Computed values

At the PET-OMAD-S (machine-learned potential) level, GeZrN2 (P-6m2) shows a volume of 12.2 Å³ per atom.

According to PBE, CoPtNi6Si4 (Pm, No. 6) (uniaxial strain ε = +1.6% along [010]) has a longest distance from Co to its first shell of neighbours of 2.838 Å and a mean transverse strain of -0.656 %.

At the PBE level, monoclinic ZrMo2O8 (C2/c, No. 15) shows a shortest distance from Zr to its first shell of neighbours of 2.135 Å and a longest distance from Zr to its first shell of neighbours of 2.352 Å.

According to PBE, A15 V3Pt (Pm-3n) (remark: doubtful: it includes the strain energy of another functional's geometry) has a formation energy of -0.40 eV per atom.

According to SevenNet-l3i5 (machine-learned potential), Pt2Sb (P4/nmm, No. 129) has a formation energy of -0.28 eV per atom.

At the PET-MAD-S 1.6 (machine-learned potential) level, Au3InSn4 (P-3m1) (remark: without LO-TO splitting) shows a highest zone-center phonon of 149 cm⁻¹.

At the PET-OMAD-S (machine-learned potential) level, NbW2CN2 (P-6m2, No. 187) (uniaxial [0001] strain of +2.4%, laterally clamped) shows an energy relative to the unstrained cell of 12.54 meV/atom and a uniaxial stress, positive in tension of 15.68 GPa.

At the PBEsol level, FeB (Pnma, No. 62) (opposite spins on successive (010) layers) shows a volume of 7.7 Å³ per atom. Experiment gives FeB (Pnma) a volume of 8.23 Å³/atom (300 K, diffraction).